DFT results

Compound, Space group, System, Method, Remark, Result, observed
B2PN, P-4m2, under biaxial strain of -1.6% in the (001) plane, PET-OMat-S (machine-learned potential), -, frequency of the lowest Γ-point optical mode (negative values denote imaginary frequencies) 393.0 cm^-1, -
MnPtGa2, Fm-3m, fixed MnCoGa2 cell, GGA-PBEsol, -, average band velocity magnitude at E_F 5.253 10⁵ m/s; highest spin magnetic moment among all atomic sites 0.000 μ_B, -
Hf2ZrS3Se3, -, sheet, GGA-PBE, -, electron affinity (EA) 5.08 eV, -
CuAu-ordered InGaSb2, P-4m2, -, CHGNet 0.3.0 (machine-learned potential), -, atomic volume 33.2 Å3/atom, -
Ir2PtRuSi4, Pm, -, MACE-MPA-0 (machine-learned potential), -, compression modulus 197 GPa, -
ZrHfSi4, P2/c, -, GGA-PBEsol, -, density ρ 6.618 g cm⁻³; avg. NN distance r_NN 2.628 Å; unit cell dimension a 4.966 Å; cell parameter along the b axis 8.894 Å; unit cell dimension c 4.966 Å; conventional unit cell angle β 119.0 deg, -
L12 Pt3Ga, -, +1.5% axial strain in the [111] direction, r2SCAN+rVV10, -, electronic DOS in a window of about ±0.2 eV centered on the Fermi energy 0.617 states/eV per atom; average band velocity magnitude at E_F 3.652 10⁵ m/s, -
Ta2Ti2CN3, Pmm2, -, rSCAN, doubtful: it includes the strain energy of another functional's geometry, formation energy per atom -1.43 eV atom⁻¹, -
PtAg3, Pm-3m, -, GGA-PBE, -, atomic volume 17.2 Å3/atom, -
TiMoCN, P3m1, -, GGA-PBE, -, electronic DOS in a window of about ±0.2 eV centered on the Fermi energy 0.370 states/eV per atom, -
NbMo3S8, P-6m2, under biaxial strain of -3% in the (0001) plane, PBE+D3(BJ), -, strain component in the direction normal to (0001) 1.014 %, -
GeS, R3m, -, GGA-PBEsol, -, stiffness matrix element C33 57.86 GPa; stiffness matrix element C44 49.47 GPa; Voigt-Reuss-Hill Poisson ratio ν_VRH 0.208; polycrystalline P-wave velocity 4.795 km/s; transverse wave speed c_T in a polycrystalline solid 2.910 km/s; Debye temperature from elastic constants 352.9 K, -
delafossite ScCuO2, R-3m, at 6 gigapascals, GGA-PBEsol, -, conduction-band effective mass 0.61 m_e, -
PbO, -, 2D sheet, rev-vdW-DF2, without LO-TO splitting, maximum zone-center phonon frequency (no LO-TO splitting) 488 cm^-1, -
Li2FeS3, C2/m, -, GGA-PBEsol, -, mean distance d_avg of the 6 nearest atoms from the S site 2.466 Å, -
AgGaSTe, R3m, -, PET-MAD-S 1.6+D3(BJ) (machine-learned potential), -, formation energy per atom -0.42 eV atom⁻¹, -
FeNiO2, P4/mmm, under biaxial strain of -2.25% in the (001) plane, r2SCAN+rVV10, -, electronic DOS in a window of about ±0.2 eV centered on the Fermi energy 0.651 states/eV per atom; average band velocity magnitude at E_F 1.509 10⁵ m/s; spin polarization near E_F -99.99 %; highest spin magnetic moment among all atomic sites 3.796 μ_B, -
Sn3Ge2, P4/mbm, -, GGA-PBEsol, doubtful, electronic DOS in a window of about ±0.2 eV centered on the Fermi energy 0.524 states/eV per atom, -
Ti2VMoN4, Cm, under biaxial strain of +1.2% in the (010) plane, GGA-PBE, -, unit cell dimension a 10.10 Å; cell parameter along the b axis 2.939 Å; unit cell dimension c 5.346 Å; density ρ 6.372 g cm⁻³; avg. NN distance r_NN 2.047 Å; min. V–1NN distance 2.017 Å, -
TiSnS4, Imma, -, PET-OMAD-S (machine-learned potential), without LO-TO splitting, maximum zone-center phonon frequency (no LO-TO splitting) 348 cm^-1, -
IrS2, P-3m1, -, LDA, -, formation energy per atom -0.49 eV atom⁻¹, IrS2 (Pnma): formation enthalpy -138 kJ/mol
Ag2CoBi, Fm-3m, fixed Ag2CoSn cell, GGA-PBEsol, -, highest spin magnetic moment among all atomic sites 1.377 μ_B, -
Li2FeNiO4, I-4m2, +1.6% biaxial strain in the (110) plane, vdW-DF-cx, -, magnetic moment 0.44 μB per atom, -
TiCrP4, Pnnm, -, GGA-PBE, -, highest spin magnetic moment among all atomic sites 1.090 μ_B, -
CsCl-type MgLu, -, -, GGA-PBEsol, -, "electronic DOS in a window of about ±0.2 eV centered on the Fermi energy 1.119 states/eV per atom; average band velocity magnitude at E_F 3.592 10⁵ m/s; polarization-averaged intraband plasma energy 4.671 eV; product of resistivity and electron mean free path, averaged over directions 10.14 10⁻¹⁶ Ω m²", -
WS3, P6/mmm, at 4 gigapascals, GFN1-xTB (tight binding), -, electronic DOS in a window of about ±0.4 eV centered on the Fermi energy 0.290 states/eV per atom, -
layered LiTiO2, -, fixed LiMoO2 cell, GGA-PBEsol, -, avg. NN distance r_NN 2.050 Å; mean distance d_avg of the 6 nearest atoms from the Ti site 2.023 Å, -
InGaTe2, P-6m2, -, r2SCAN+D3(BJ), -, atomic volume 32.9 Å3/atom, -
B3 MgO, -, -, WC, -, formation energy per atom -2.67 eV atom⁻¹, "MgO (Fm-3m): formation enthalpy -601.6 kJ/mol (298 K, microcrystal)"
GeSnO3, Pm-3m, -, GGA-PBE, -, Voigt–Reuss–Hill shear modulus 71.78 GPa; Young's modulus (Voigt–Reuss–Hill average) 186.2 GPa; stiffness matrix element C11 282.6 GPa; stiffness matrix element C12 87.92 GPa; stiffness matrix element C44 58.44 GPa, -
15R-SiC, R3m, -, PET-OMat-S (machine-learned potential), -, atomic volume 11.0 Å3/atom, SiC (P3m1): volume 10.35 Å³/atom (diffraction)
Ge3Si2C3, P3m1, -, PET-OMat-S (machine-learned potential), -, atomic volume 13.8 Å3/atom, -